With r²SCAN, we obtain for MgNiCu4H4 in Cmmm a volume of 8.3 Å^3/atom.
Calculations on HfO6Sb2 in P3 with r²SCAN yield a volume of 13.8 Å^3/atom.
With r²SCAN, we obtain for Ni2PdGe in I4/mcm a volume of 12.5 Å^3/atom.
Calculations on AgS2Y in I41md with HSE yield a volume of 22.1 Å^3/atom.
Calculations on AsBiSe2Te in P3m1 with r2SCAN+D4 yield a volume of 28.3 Å^3/atom.
With r²SCAN, we obtain for LiNi2Zr in Fm-3m a volume of 13.9 Å^3/atom.
Calculations on AuK2Sb in R3m with r2SCAN+rVV10 yield a volume of 29.6 Å^3/atom.
Calculations on cesium zinc orthophosphate in Pna21 with HSE yield a volume of 17.1 Å^3/atom. Measurements on it find a volume of 16.83 Å³/atom (diffraction).
Calculations on HLaLiSb in P3m1 with r²SCAN yield a volume of 19.4 Å^3/atom.
With r2SCAN+D4, we obtain for trifluoroamine oxide in Cc a volume of 13.1 Å^3/atom.
Calculations on SrIrPH in P3m1 with r2SCAN+rVV10 yield a volume of 16.8 Å^3/atom.
With r²SCAN, we obtain for Si2TeS3 in C2 a volume of 25.8 Å^3/atom.
Calculations on F2K3NaO6P2 in P-3m1 with r2SCAN+rVV10 yield a volume of 14.6 Å^3/atom. In the lab, it shows a volume of 15.14 Å³/atom (diffraction).
Calculations on Ba2Cd in I4/mmm with r²SCAN yield a volume of 47.4 Å^3/atom. As measured, it has a volume of 46.23 Å³/atom (diffraction).
With r²SCAN, we obtain for InNbRu2 in Fm-3m a volume of 15.9 Å^3/atom.
Calculations on Li2GaAlO4 in P2/m with HSE yield a volume of 8.4 Å^3/atom.